DFT results

Cs$_{2}$B$_{6}$H$_{6}$ (No. 225) by r²SCAN => volume 15.7 Å³/atom [experiment: volume = 15.62 Å³/atom (diffraction)]